DFT results

According to WC, Nb2W5 (R-3m) has a density of states within about 0.2 eV of the Fermi level of 0.419 states/eV per atom. According to rVV10, CuAlCOCl4 (P-1) (-1% uniaxial strain along [100]) has a calculated band gap of 3.51 eV. At the PBEsol level, SiPtO4 (I41md, no. 109) shows a calculated smallest direct gap of 1.198 eV. At the vdW-DF3-opt1 level, Al4Pd5Ag (P4/mmm, no. 123) (remark: doubtful: it includes the strain energy of another functional's geometry) shows a formation energy of -0.77 eV per atom. At the PET-OMAD-S (machine-learned potential) level, CdLiAs (P63mc, no. 186) shows a shear modulus (Hill average) of 22.99 GPa, a Young's modulus (Hill average) of 59.55 GPa, an elastic constant C11 of 90.22 GPa, an elastic constant C12 of 46.59 GPa, an elastic constant C13 of 23.33 GPa and an elastic constant C33 of 76.32 GPa. According to PBEsol, MgSb4O8 (P-1, no. 2) has a hole mass (harmonic mean over directions) of 1.557 m_e, a shear modulus (Hill average) of 36.16 GPa, a Young's modulus (Hill average) of 94.01 GPa, a Poisson's ratio (Hill average) of 0.300 and a longitudinal speed of sound in a polycrystal of 4.700 km/s. According to HSE06, V2TaSn (Cmcm) has a formation energy of -0.15 eV per atom. According to HSE06, Zn4HgTe5 (I-4, no. 82) has a calculated band gap of 1.81 eV. At the r2SCAN level, molybdenum phosphide (P-6m2, no. 187) shows a bulk modulus of 230 GPa. Experimentally, it has a bulk modulus of 213 GPa (WC-type hexagonal, powder, 300 K, high-pressure synchrotron XRD). According to r2SCAN, HfZrIn (P4/nmm) (-1.2% biaxial strain in the (110) plane) has a strain normal to the (110) plane of 0.768 %. According to PBEsol, In4NP2As (Pm) has a volume of 23.1 Å³ per atom. At the HSE06 level, Zn3SnSe4 (R3m, no. 160) shows a calculated band gap of 1.03 eV.